DFT results

When a (11-20)-oriented surface of HfZr<sub>2</sub>TiN<sub>4</sub> (hafnium zirconium titanium nitride) (P-6m2) (t<sub>film</sub> = 7.7 Å) is calculated with HSE06, the average DOS within approximately ±0.2 eV of the Fermi level is 0.308 states/eV per atom.

When Zn<sub>4</sub>Ca<sub>2</sub>GeSi<sub>3</sub> (P-4m2) is calculated with r2SCAN+D3(BJ), the average DOS within approximately ±0.4 eV of the Fermi level is 0.169 states/eV per atom.

We ran rMS-RPBEl on a neutral Pt vacancy (site 3 of 4) in Hf2Pt9Ga (P4/mmm) (24-atom cell) and found that its average DOS within approximately ±0.4 eV of the Fermi level is 0.394 states/eV per atom.

We ran HSEsol on a (010)-oriented surface of Zr<sub>2</sub>Ti<sub>3</sub>Ge<sub>4</sub> (zirconium titanium germanide) (P2<sub>1</sub>/c) (t<sub>film</sub> = 3.4 Å) and found that its calculated VBM–CBM gap is 0.00 eV.

When a (100) slab of intermetallic Sr<sub>2</sub>Ni<sub>3</sub> (roughly 8 Å in thickness, outermost Sr sites occupied by Eu) is calculated with HSE06, the electron spin polarization in an energy window around E<sub>F</sub> is -15.61 % and the largest on-site spin moment is 6.995 Bohr magnetons.

When Sn<sub>2</sub>La<sub>6</sub>Te<sub>3</sub>S (P-1) is calculated with HSE06, the average DOS within approximately ±0.4 eV of the Fermi level is 0.338 states/eV per atom.

When intermetallic PdAuSn (I4mm) is calculated with PBEsol, the average DOS within approximately ±0.2 eV of the Fermi level is 0.357 states/eV per atom, the mean Fermi velocity ⟨v<sub>F</sub>⟩ is 9.173 10⁵ m/s, the Hill shear modulus is 21.68 GPa, the VRH Young's modulus is 61.71 GPa, the C11 is 138.8 GPa and the C12 is 123.6 GPa.

When Zr substituting for Ta in TaNbW2 (F-43m) (12.5% Zr) is calculated with r2SCAN, the average DOS within approximately ±0.4 eV of the Fermi level is 0.728 states/eV per atom.

We ran HSE06 on a (100)-oriented surface of ZrTaN<sub>3</sub> (zirconium tantalum nitride) (Pnma) (t<sub>film</sub> = 5.7 Å) and found that its calculated direct gap E<sub>g</sub>,dir is 2.269 eV.

We ran PET-OMat-S (machine-learned potential) on LaCr<sub>2</sub>P<sub>2</sub> (lanthanum chromium phosphide) (I4/mmm) and found that its min. optical phonon freq. at Γ (imag. as negative) is 114.4 cm⁻¹.

We ran LDA on a 2D form of Lu<sub>2</sub>SnCl<sub>2</sub> (lutetium tin chloride) (P-3m1) (layer number N = 1) and found that its calculated VBM–CBM gap is 0.00 eV.

We ran TM on a Sb-on-Te substitution (Sb<sub>Te</sub>) (5-fold site) in β-TeI (C2/m) (1/12 substitution) (remark: doubtful: it includes the strain energy of another functional's geometry) and found that its energy of substitution is 0.29 eV.

Experimentally, Sc2Te3 (Fddd) has a volume of 29.41 Å³/atom (298 K, diffraction). We ran HSE06 on Sc<sub>2</sub>Te<sub>3</sub> (scandium telluride) (P2<sub>1</sub>/m) and found that its V/N is 30.4 Å^3/atom.

We ran r2SCAN on N substituting for O (2-fold site) in alpha-UO3 (P-3m1) (1 in 27) and found that its net μ<sub>spin</sub> per cell is 1 Bohr magnetons and its largest on-site spin moment is 0.559 Bohr magnetons.

We ran HSE06 on intermetallic Nb<sub>2</sub>CoRuAl (C2/c) and found that its V/N is 15.1 Å^3/atom.

When Zr<sub>4</sub>GaSi (zirconium gallium silicide) (I422) is calculated with PET-MAD-S 1.6 (machine-learned potential), the C44 is 79.99 GPa, the polycrystalline Poisson's ratio ν (Hill average) is 0.229, the longitudinal wave speed c<sub>L</sub> in a polycrystal is 5.324 km/s, the transverse wave speed c<sub>T</sub> in a polycrystalline solid is 3.156 km/s and the elastic Debye temperature θ<sub>D</sub> is 382.6 K.

When Ti<sub>4</sub>MoC<sub>5</sub> (titanium molybdenum carbide) (R-3m) is calculated with HSE06, the average DOS within approximately ±0.4 eV of the Fermi level is 0.182 states/eV per atom.

We ran optB88-vdW on intermetallic Zr<sub>3</sub>Pt<sub>2</sub>AuAl<sub>3</sub> (P31m) and found that its average DOS within approximately ±0.4 eV of the Fermi level is 0.549 states/eV per atom.

We ran HSE06 on the (100) surface of BaNiRuGe2 (I-4m2) (6.1 Å film) (remark: doubtful: it includes the strain energy of another functional's geometry) and found that its surface energy is 1.22 J/m^2.

When Sb substituting for Ge (site 4 of 5) in SnGe8Si3 (C2) (1 in 24) is calculated with GFN1-xTB (tight binding), the calculated HOMO-LUMO gap is 0.000 eV.

When a P-on-O substitution (P<sub>O</sub>) (site 2 of 3) in SrSnO<sub>3</sub> (strontium tin oxide) (P2<sub>1</sub>/m) (1/18 substitution) is calculated with MS-B86bl, the net μ<sub>spin</sub> per cell is 1 Bohr magnetons and the largest on-site spin moment is 0.317 Bohr magnetons.

When a (100)-oriented intermetallic WRuNi<sub>2</sub> surface (I-4m2) (t<sub>film</sub> = 7.4 Å) is calculated with PBEsol, the average DOS within approximately ±0.2 eV of the Fermi level is 1.132 states/eV per atom.

When GaPTe<sub>2</sub>Se<sub>2</sub> (P1) is calculated with r2SCAN (remark: doubtful), the m<sub>h</sub>* (harmonic average over directions) is 0.693 m0.

We ran PBEsol+DMFT on MoGe<sub>2</sub> (molybdenum germanide) (P6<sub>2</sub>22) and found that its maximum long-time d-shell magnetic moment in the paramagnetic phase is 0.035 Bohr magnetons, its largest instantaneous d-shell magnetic moment is 1.727 Bohr magnetons and its quasiparticle mass enhancement factor m*/m<sub>b</sub> is 1.075.